Computed values

PET-OMat-S (machine-learned potential) run on Pt2Co [Immm, orthorhombic] finished: lowest optical phonon at the zone centre (negative if imaginary) = 94.95 cm⁻¹
TM run on Al8La3Sr [P3m1, trigonal] finished: formation energy = -0.42 eV per atom
PET-OMAD-S (machine-learned potential) run on Ga3Ir2Ti3 [P-62m, hexagonal] finished: bulk modulus = 157 GPa
AM05 run on Al4SrBa [F-43m, cubic] finished: volume = 23.8 Å³ per atom
DFT-r2SCAN run on HgLaAsO [P4/nmm, tetragonal] finished: formation energy = -1.83 eV per atom
DFT-HSE06 run on ZnAgTi4 [P4/mmm, tetragonal] finished: density of states within about 0.2 eV of the Fermi level = 0.429 states/eV per atom
DFT-r2SCAN run on IrBaSiO6 [P312, trigonal], -2% uniaxial strain along [11-20] finished: density of states within about 0.2 eV of the Fermi level = 0.197 states/eV per atom, spin polarisation near the Fermi level = 65.67 %, largest spin moment on one atom = 1.262 μB, energy relative to the unstrained cell = 2.748 meV/atom, uniaxial stress, positive in tension = -3.133 GPa
r²SCAN+D4 run on AlCd2LiSe4 [I-4, tetragonal], at 8 GPa finished: computed smallest direct gap = 2.642 eV
EAM (force field) run on AlCuAuZr [F-43m, cubic] finished: bulk modulus = 106 GPa
WC run on InTi2Hf [P4/mmm, tetragonal] (remark: doubtful) finished: mean Fermi velocity = 2.201 10⁵ m/s
DFT-r2SCAN run on InLaTe2 [R3m, rhombohedral] finished: volume = 38.2 Å³ per atom
DFT-r2SCAN run on TaTiSiC3 [P3m1] (remark: without LO-TO splitting) finished: highest zone-center phonon = 731 cm⁻¹
MACE-MPA-0 (machine-learned potential) run on Rh2MgSi [P4/mmm, tetragonal] finished: formation energy = -0.78 eV per atom
DFT-PBEsol run on Ga4AlP2Bi2Sb [Cm, monoclinic] finished: volume = 25.9 Å³ per atom
DFT (LDA) run on SnPb2STe2 [P3m1, trigonal], -0.8% biaxial strain in the (0001) plane finished: lowest optical phonon at the zone centre (negative if imaginary) = 23.97 cm⁻¹
DFT-r2SCAN run on rhombohedral barium bismuthate [R-3, rhombohedral], -0.8% uniaxial strain along [0001] (remark: without LO-TO splitting) finished: highest zone-center phonon = 522 cm⁻¹; vs expt.: unstrained BaBiO3 (breathing-distorted perovskite, C2/m): highest zone-centre phonon 565 cm⁻¹ (Raman scattering)
AM05 run on ZnAl2SnN4 [I-4] (remark: doubtful: it includes the strain energy of another functional's geometry) finished: formation energy = -0.65 eV per atom
DFT-r2SCAN run on Al2Ca3As4 [C2/c, monoclinic], +2.4% biaxial strain in the (010) plane finished: computed smallest direct gap = 1.573 eV
DFT-r2SCAN run on Mo5RuAgAl [Pmm2] finished: density of states within about 0.2 eV of the Fermi level = 0.601 states/eV per atom
DFT-r2SCAN run on In2SeS [R3m, rhombohedral] finished: formation energy = -0.59 eV per atom
DFT (LDA) run on B20 AlPt [P213, cubic] (remark: doubtful: it includes the strain energy of another functional's geometry) finished: formation energy = -1.11 eV per atom; vs expt.: formation enthalpy -199.9 kJ/mol (quoted from the de Boer and Pretorius compilations)
DFT-r2SCAN run on AlCoTi [I4mm, tetragonal], -1.5% uniaxial strain along [001], other dimensions held finished: mean distance to the nearest neighbour = 2.480 Å, shortest distance from Ti to its first shell of neighbours = 2.521 Å, longest distance from Ti to its first shell of neighbours = 2.981 Å
DFT-PBEsol run on monoclinic zirconium molybdate [C2/c, monoclinic], -2.25% uniaxial strain along [001], other dimensions held finished: static dielectric constant = 12.9
LDA+U run on Ce2O2S [P-3m1, trigonal] finished: magnetic moment = 0.40 μB per atom